Computed values

Task: estimate the revPBE result for MnSe in P63/mmc (remark: not the ground state; doubtful).
Answer: V/N 20.5 Å^3/atom
In experiments on MnSe (P63mc), the volume is 24.70 Å³/atom (diffraction).

Task: estimate the DFT (PBE) result for ZrNiSi2 in Pmn21 (+3% uniaxial strain along [001]).
Answer: V/N 14.7 Å^3/atom

Q: What does DFT (r2SCAN) give for ScCu2GaO4 in P-3m1 ((0001)-plane biaxial strain: +3%)?
A: The V/N is 12.3 Å^3/atom.

Task: estimate the PET-OMat-S (machine-learned potential) result for Cd4S3Te in Amm2.
Answer: V/N 28.6 Å^3/atom

Q: What does GFN1-xTB (tight binding) give for ordered Al0.25Ga0.75As in Cc?
A: The V/N is 23.4 Å^3/atom.

Q: What does SevenNet-l3i5+D3(BJ) (machine-learned potential) give for Sr6GaN5 in P63/mcm ((0001)-plane biaxial strain: +3%)?
A: The V/N is 21.6 Å^3/atom.
Measurements on unstrained Sr6GaN5 (P63/mcm) find a volume of 20.85 Å³/atom (173 K, diffraction).

Q: What does Stillinger-Weber (force field) give for ordered Cd0.5Hg0.5Se in P-4m2?
A: The V/N is 27.9 Å^3/atom.

Q: What does DFT (PBEsol) give for FeCoPtNi in Pmmm?
A: The V/N is 11.9 Å^3/atom.